Simulation summary

hcp yttrium, ε_biax = -1.2% in the (0001) plane by PET-OMat-S (machine-learned potential) => volume 32.4 Å^3/atom; vs experiment: unstrained Y (P63/mmc): volume = 33.79 Å³/atom (diffraction)
Ga3AlSe6 [R3, no. 146] by r²SCAN => E_form -0.59 eV atom⁻¹
Hf3ZrO8 [Amm2, no. 38], uniaxial [010] strain of -0.8% by GGA-PBE (remark: doubtful: it includes the strain energy of another functional's geometry) => energy relative to the unstrained structure 2.416 meV atom⁻¹
GaAl5N3P3 [Cm, no. 8], ε_biax = +0.5% in the (001) plane by GGA-PBEsol => volume 14.9 Å^3/atom